With r2SCAN meta-GGA, we obtain for chromium hydride (CrH₃) (Pm3̄m) a net magnetic moment μ of 0.7 μ_B/atom.

Calculations on cobalt zirconium nitride (CoZr₄N₅) (I4/m) with MS0 (remark: not the ground state) yield a net magnetic moment μ of 0.2 μ_B/atom.

Calculations on C8H5NiS5 (P21) (at 3 GPa) with DFT (PBEsol) yield a net magnetic moment μ of 0.0 μ_B/atom.

Calculations on U2Ni3Al (P63/mmc) with r2SCAN meta-GGA yield a net magnetic moment μ of 0.6 μ_B/atom.

Calculations on LaCoZn3 (Pm-3m) with WC yield a net magnetic moment μ of 0.0 μ_B/atom.

Calculations on Co₂Pd₂Fe₃ intermetallic (I4mm) with r2SCAN meta-GGA yield a net magnetic moment μ of 1.9 μ_B/atom.

With TM, we obtain for ZrRuMnAl intermetallic (F4̄3m) a net magnetic moment μ of 0.5 μ_B/atom.

With r2SCAN meta-GGA, we obtain for chromium zirconium niobium nitride (CrZr₂NbN₄) (I4̄m2) (ferromagnetic configuration) a net magnetic moment μ of 0.4 μ_B/atom.

With BLYP, we obtain for magnesium vanadium oxide (MgV₂O₄) (I4₁/amd) (pressurized to 2.5 GPa) a net magnetic moment μ of 0.0 μ_B/atom.

With HSE06 hybrid DFT, we obtain for cesium potassium manganese selenide (CsK₂MnSe₄) (I4̄2m) (120° spiral spin structure) a net magnetic moment μ of 0.0 μ_B/atom.

Calculations on Fe2RhCo2NiGa2 (P-4m2) with vdW-DF-cx yield a net magnetic moment μ of 1.1 μ_B/atom.

With OFR2, we obtain for MnPd₇ intermetallic (R3̄m) a net magnetic moment μ of 0.0 μ_B/atom.

With HSE06 hybrid DFT, we obtain for CoPd₅ intermetallic (R32) (under biaxial strain of -3% in the (0001) plane) a net magnetic moment μ of 0.6 μ_B/atom.

Calculations on strontium ruthenium iron oxide (Sr₃RuFe₂O₉) (P4/mmm) with PBEsol+SOC yield a net magnetic moment μ of 0.5 μ_B/atom.

With r2SCAN meta-GGA, we obtain for Fe (Fm3̄m) (shear strain of +1.2% between the [001] and [110] directions) a net magnetic moment μ of 2.6 μ_B/atom. In the lab, unstrained Fe (Im-3m) shows a saturation moment per atom of 2.22 μB (ground state).

With r2SCAN meta-GGA, we obtain for strontium cobalt oxide (SrCo₃O₄) (P4/mmm) (remark: doubtful) a net magnetic moment μ of 1.1 μ_B/atom.

Calculations on NbRu2Al6 (Fmmm) with r2SCAN meta-GGA yield a net magnetic moment μ of 0.3 μ_B/atom.

With LAK, we obtain for Mg₄NiSTe₄ (I4̄) a net magnetic moment μ of 0.2 μ_B/atom.

With LDA+U, we obtain for NdHI2 (R3m) (on the lattice of LaHI2) a net magnetic moment μ of 0.8 μ_B/atom.

With HSEsol, we obtain for cesium uranium gold telluride (CsUAuTe₃) (Cmcm) (under biaxial strain of +2.4% in the (010) plane) a net magnetic moment μ of 0.3 μ_B/atom.

Calculations on barium cobalt gold nitride (Ba₂CoAuN₂) (Pmmm) with r2SCAN meta-GGA yield a net magnetic moment μ of 0.0 μ_B/atom.

With HSE03, we obtain for spinel CdCr₂S₄ (Fd3̄m) a net magnetic moment μ of 0.9 μ_B/atom. Experimentally, CdCr2S4 (Fd-3m) has a net moment of 0.857 μB/atom (at 2 K, by SQUID magnetometry, on a single crystal).

Calculations on Mn₆S₄SeTe (Cm) (+1.5% [001] uniaxial strain) with DFT (PBEsol) (remark: not the ground state) yield a net magnetic moment μ of 2.3 μ_B/atom.

Calculations on CaMgCo₄ intermetallic (F4̄3m) (+1.5% [001] uniaxial strain) with N12 yield a net magnetic moment μ of 0.8 μ_B/atom.

Calculations on WIrCoCu (F-43m) (at 6 GPa) with PBEsol+SOC yield a net magnetic moment μ of 0.3 μ_B/atom.

Calculations on CoB2O4 (C2/c) (spins up-down-up-down) with r2SCAN meta-GGA yield a net magnetic moment μ of 0.0 μ_B/atom.

With HSE06 hybrid DFT, we obtain for titanium aluminum oxide (TiAlO₃) (Pnma) a net magnetic moment μ of 0.2 μ_B/atom.

Calculations on Y₂CoCu intermetallic (P4/mmm) with HSE06 hybrid DFT (remark: not the ground state) yield a net magnetic moment μ of 0.3 μ_B/atom.

With ωB97X, we obtain for cesium rubidium manganese oxide (CsRb₂MnO₄) (I4̄2m) (pressurized to 1.5 GPa) a net magnetic moment μ of 0.2 μ_B/atom.

With DFT (PBEsol), we obtain for Mn3Co3Ni2 (Immm) (+2% biaxial strain in the (100) plane) a net magnetic moment μ of 1.6 μ_B/atom.

Calculations on C₁₄H₁₄NiO₁₆ (P1̄) with OFR2 yield a net magnetic moment μ of 0.0 μ_B/atom.

Calculations on tantalum ruthenium manganese oxide (TaRuMn₂O₈) (Imm2) with PBE+U yield a net magnetic moment μ of 0.2 μ_B/atom.